Simulation summary

We ran r²SCANh on MgCd3Se2Te2 (P3m1) and found that its cell volume per atom is 31.4 Å³/atom.
We ran MACE-MPA-0+D3(BJ) (machine-learned potential) on In₄Ga₂Te₃Se₃ (P3m1) and found that its cell volume per atom is 30.5 Å³/atom.
When Cr₅Cu (P4/mmm) is calculated with SevenNet-l3i5 (machine-learned potential), the cell volume per atom is 11.8 Å³/atom.
When Ag3Cu2NiBi2 (R3m) is calculated with r²SCAN, the cell volume per atom is 18.0 Å³/atom.
When LuInOSe₂ (P4/nmm) is calculated with MACE-MPA-0 (machine-learned potential), the cell volume per atom is 21.3 Å³/atom.
We ran r²SCAN on Ba₂RuPbS₆ (P4/mmm) and found that its cell volume per atom is 25.3 Å³/atom.
When HfNbC₂ (P4/mmm) is calculated with DFT-LDA, the cell volume per atom is 11.4 Å³/atom.
When Ba3MgTa2O9 (P-3m1) is calculated with MACE-MPA-0 (machine-learned potential), the cell volume per atom is 14.1 Å³/atom. In experiments on it, the volume is 13.65 Å³/atom (diffraction).
When Ni₃Ag₇ (C2/m) is calculated with EAM (force field), the cell volume per atom is 15.6 Å³/atom.
We ran r²SCAN on TiGa₂ (Cmmm) (under uniaxial strain of +1.2% in the [010] direction) and found that its cell volume per atom is 15.5 Å³/atom.
When ordered ZnS₀.₂₅Se₀.₇₅ (Amm2) is calculated with GGA-PBEsol, the cell volume per atom is 21.6 Å³/atom.
We ran MACE-MPA-0+D3(BJ) (machine-learned potential) on CuSnO2 (C2/m) and found that its cell volume per atom is 17.5 Å³/atom.
When CHF₃ (P6₃) (under 3 GPa) is calculated with PET-OMat-S+D3(BJ) (machine-learned potential), the cell volume per atom is 10.2 Å³/atom.
When Li2Nb2SeTe3 (P3m1) (at 4 GPa) is calculated with DFT-LDA, the cell volume per atom is 19.4 Å³/atom.
When Cu₈Si (I4/mmm) is calculated with PET-OMAD-S (machine-learned potential), the cell volume per atom is 11.4 Å³/atom.
When Ge₂Nb₂O₇ (C2/m) is calculated with HSE, the cell volume per atom is 15.9 Å³/atom.